Computed values

Task: estimate the HSE06 result for Cr4MoN3 (P63/mmc).
Answer: largest local spin magnetic moment μ_spin 2.831 Bohr magnetons

Q: What does HSE06 give for copper dichloride (P21/c)?
A: The largest local spin magnetic moment μ_spin is 0.655 Bohr magnetons.
In experiments on CuCl2 (C2/m), the ordered moment is 0.5 μB (for Cu, at 2 K, by neutron diffraction, on a powder).